Calculated properties

trigonal rubidium iron molybdate (RbFeMo2O8) (#164) by r2SCAN+U => formation energy from the elements -1.98 eV atom⁻¹
rock-salt rubidium hydride (#225) by HSE => unit-cell edge length a 6.020 Å [experiment: a = 6.037 Å (diffraction)]
rock-salt lead telluride (#225) by PET-OMAD, harmonic, on a structure that the potential relaxed and DFT didn't (remark: without LO-TO splitting) => highest phonon wavenumber at q = 0 (without LO–TO splitting) 43 cm-1 [experiment: highest zone-centre phonon = 31.46 cm⁻¹ (rocksalt, 296 K, inelastic neutron scattering)]
tetragonal Ba3InS4Cl (#140) by r²SCAN => theoretical band gap 3.27 eV
scheelite YLF by HSE06+D3 (remark: without LO-TO splitting) => highest phonon wavenumber at q = 0 (without LO–TO splitting) 481 cm-1 [experiment: highest zone-centre phonon = 447 cm⁻¹ (Raman)]
η-AuSn4 (#68) by vdW-DF-cx => unit-cell edge length a 6.553 Å, lattice constant b 11.732 Å, lattice parameter c 6.528 Å [experiment: a = 6.516 Å (298 K, Bond X-ray diffractometry, on the paper's own axes)]
infinite-layer LaNiO2 by PBE+D3 => theoretical band gap 0.00 eV
bcc molybdenum by vdW-DF-cx => B_0 279 GPa [experiment: bulk modulus = 266 GPa (isothermal, piston-cylinder compression)]
monoclinic indium(III) bromide (InBr3) (#12) by rVV10 => formation energy from the elements -0.79 eV atom⁻¹ [experiment: formation enthalpy = -428.9 kJ/mol (298.15 K)]
tetragonal Nd4InSbS9 (#96) by HSE (remark: 4f levels left out) => theoretical smallest direct gap 3.13 eV
1T-PtS2 (P-3m1) by r2SCAN+D4 (remark: the highest of several in any direction) => zone-center LO phonon frequency 328 cm-1
monoclinic chromium(II) sulfide by HSEsol => formation energy from the elements -1.03 eV atom⁻¹ [experiment: formation enthalpy = -155.65 kJ/mol (monoclinic, 298 K)]
orthorhombic palladium disulfide (#61) by HSE => unit-cell edge length a 5.436 Å, lattice constant b 5.528 Å, lattice parameter c 8.822 Å [experiment: a = 5.46, b = 5.541, c = 7.531 Å (powder, on the paper's own axes)]
rock-salt rubidium fluoride, r²SCAN-relaxed geometry by PBE0 => theoretical smallest direct gap 8.55 eV [experiment: band gap = 10.3 eV]
monoclinic CsLaP4O12 (#4) by HSE => V/N 16.6 A^3/atom [experiment: volume = 16.23 Å³/atom (293 K, diffraction)]
chalcocyanite (copper sulfate) by GGA-PBE => spin magnetic moment of Cu 0.57 μB [experiment: ordered moment = 0.83 μB (for Cu, 4.2 K)]
orthorhombic Ba3Gd2P4S16 (#60) by optB88-vdW => unit-cell edge length a 19.176 Å, lattice constant b 10.305 Å, lattice parameter c 12.708 Å [experiment: a = 19.127, b = 10.28, c = 12.648 Å (293 K, diffraction, on the paper's own axes)]
cubic potassium hydride (KH) (#225) by PBE+D3 => V/N 21.8 A^3/atom [experiment: volume = 23.15 Å³/atom (diffraction)]
C15 ZrMo2 (#227) by PET-OMat (a learned potential that was trained on PBE), at its own relaxed structure and not DFT's => V/N 18.4 A^3/atom [experiment: volume = 17.92 Å³/atom (diffraction)]
tetragonal Ba2Cu3O4Cl2 (#139) by HSEsol => theoretical smallest direct gap 3.14 eV
cubic sodium hydride (NaH) (#225) by B3LYP => theoretical smallest direct gap 6.37 eV
Eu2ZnGe2OS6 (P-421m) by revPBE+D3 => V/N 21.8 A^3/atom
orthorhombic tin selenide (#62), structure from r2SCAN with the rVV10 vdW correction by r2SCAN+rVV10 with independent particles and HSE06's gap => optical dielectric constant 14.8 [experiment: electronic permittivity = 18 (single crystal, along b, 295 K, far-infrared reflectance)]
cubic zinc telluride by optB86b-vdW => longitudinal wave velocity v_l 3.70 km s⁻¹, transverse sound velocity 2.00 km s⁻¹, θ_D 215 K [experiment: longitudinal speed of sound = 3.8 km/s (298 K), Debye temperature = 220 K (from elastic constants, from measured elastic constants)]
orthorhombic lithium gallate (LiGaO2) (#33) by r2SCAN+rVV10 => V/N 10.6 A^3/atom [experiment: volume = 10.75 Å³/atom (diffraction)]
fcc palladium by BEEF-vdW => longitudinal wave velocity v_l 4.31 km s⁻¹, transverse sound velocity 2.05 km s⁻¹, θ_D 269 K [experiment: longitudinal speed of sound = 4372 m/s (polycrystal, 293 K), transverse speed of sound = 1900 m/s (fcc), Debye temperature = 275 K (from elastic constants, elastic constants extrapolated to 0 K)]
orthorhombic BaHgS2 (#26) by HSE => theoretical smallest direct gap 2.10 eV
AlB2-type scandium diboride by vdW-DF-cx => formation energy from the elements -0.92 eV atom⁻¹ [experiment: formation enthalpy = -307 kJ/mol (298 K, solute-solvent drop calorimetry)]
half-Heusler titanium cobalt antimonide (#216) by vdW-DF3-opt2 => net spin moment 0.00 μB per atom
GdNi (Cmcm) by r²SCAN => V/N 20.4 A^3/atom [experiment: volume = 20.62 Å³/atom (diffraction)]
α-indium(I) chloride by r²SCAN => formation energy from the elements -0.98 eV atom⁻¹ [experiment: formation enthalpy = -0.9649 eV/atom (cubic, 298 K)]
orthorhombic TlHgCl3 (#62) by HSE06+D3 (remark: D3 may have made this false) => formation energy from the elements -0.96 eV atom⁻¹